Computed values

BaZnO2 (barium zinc oxide) [P3_121, no. 152] (+1% [0001] uniaxial strain) was studied in rigid-ion Morse (force field), where its volume per atom equals 17.1 Å^3/atom. As measured, unstrained BaZnO2 (P3121) has a volume of 16.84 Å³/atom (diffraction).

Within AM05, Ti2ReIr2CoAl2 [P-4m2, no. 115] is found to have a magnetic moment per atom of 0.00 μB/atom.